DFT results

At the N12 level, In₅AlAs₆ in P3m1, trigonal (uniaxial strain ∥ [1-100]: -2.25%) shows a volume of 26.8 Å³/atom.
Experiment gives unstrained H4NBr (P4/nmm) a volume of 11.70 Å³/atom (diffraction). At the PET-OMAD-S+D3(BJ) (machine-learned potential) level, tetragonal H₄NBr (uniaxial strain ∥ [100]: -0.75%) shows a volume of 10.2 Å³/atom.
According to PET-MAD-S 1.6 (machine-learned potential), CaCu₂SeS in C2/m, monoclinic has a volume of 18.3 Å³/atom.
According to DFT (r2SCAN), MgAg₂Cu in I4/mmm, tetragonal ((110)-plane biaxial strain: -1.2%) has a volume of 15.8 Å³/atom.